At the N12-SX level, B4N2PAs (Pmm2) shows a calculated direct gap E_g,dir of 1.395 eV. At the HSE06 level, Pb4CdS3Se2 (I4/mmm) shows a calculated direct gap E_g,dir of 1.032 eV. At the r2SCAN level, Mg2Ru2O7 (Fd-3m) shows a formation energy from the elements of -1.64 eV per atom. At the r2SCAN level, the hafnium ruthenium nitride Hf2Ru3N5 (I4/mmm) (lattice parameters set to Hf2Ti3N5 values) shows an average distance from each atom to its closest neighbor of 2.134 angstrom and a mean bond length between the Ru site and its 6 nearest neighbours of 2.180 angstrom. At the HSE06 level, Ta5WCr4 (P4/mmm) (at 3 GPa) shows a calculated band-gap energy of 0.00 eV. According to LDA, the cesium lithium iron chloride Cs2LiFeCl6 (Fm-3m) (remark: not the ground state; doubtful: it includes the strain energy of another functional's geometry) has a formation energy from the elements of -1.67 eV per atom. At the rVV10 level, C5H4Cl2OS2 (C2/c) shows an incompressibility of 14 GPa. At the MACE-MPA-0 (machine-learned potential) level, Mn4GeC2As (P-6m2) shows an incompressibility of 73 GPa. At the r2SCAN level, the Sc-Co-Hg compound Sc3Co4Hg (R-3m) shows a formation energy from the elements of -0.08 eV per atom. According to PET-MAD-S 1.6 (machine-learned potential), the mercury zinc telluride HgZn6Te7 (R3m) has a formation energy from the elements of -0.53 eV per atom. According to MACE-MPA-0 (machine-learned potential), the Hf-Co compound HfCo8 (I4/mmm) has a formation energy from the elements of -0.05 eV per atom. At the rev-vdW-DF2 level, H4CuO2Cl2 (Pmna) (at 7.5 GPa) shows a mean atomic volume of 10.0 Å^3/atom. As measured, H4CuO2Cl2 (Pmna) at ambient pressure has a volume of 12.57 Å³/atom (diffraction). According to BEEF-vdW, the Pt-Co-Al compound PtCo5Al6 (Cmmm) has a magnetization M of 0.15 Bohr magnetons per atom. At the r2SCAN level, the calcium lanthanum oxide CaLa2O4 (Fd-3m) shows a reciprocal of the direction-averaged inverse hole effective mass of 2.378 m₀, a Hill shear modulus of 37.02 GPa, an E_Hill of 98.41 GPa, a second-order elastic constant C11 of 137.9 GPa and a second-order elastic constant C12 of 75.06 GPa. At the HSE06 level, chalcopyrite copper aluminum ditelluride shows a calculated band-gap energy of 2.21 eV. Experiment gives it a band gap of 2.18 eV (single crystal, 80 K, absorption edge from transmission and reflection). At the HSE06 level, the W-Sn compound WSn2 (Fddd) shows a density of states N(E) averaged over approximately E_F ± 0.4 eV of 0.312 states/eV per atom.